Calculated properties

| compound | symmetry | case | functional | remark | calculated smallest direct gap [eV] | measured |
|---|---|---|---|---|---|---|
| SnPb3MgS5(11-20) surface | No. 160 | 8.1 Å slab | BLYP | doubtful: the cells may differ in a second way, such as a distortion that only some of them made, so their differences needn't come from the stated change | 1.550 | - |
| Mg6SSe5 | C2/m | (010) surface, 5.7 Å film | GAM | doubtful: the gap is so narrow that the bands may be crossed or inverted | 0.130 | - |
| Cu2GeSe3 | Cmc21 | (010) surface, 10.1 Å film | hybrid DFT (HSE06) | - | 1.382 | bulk Cu2GeSe3 (Imm2): band gap 0.78 eV |
| lithium metazirconate(010) surface | No. 65 | 14.2 Å slab | hybrid DFT (HSE06) | - | 5.814 | bulk Li2ZrO3 (C2/c): smallest direct gap 5.5 eV (powder, UV-vis diffuse reflectance) |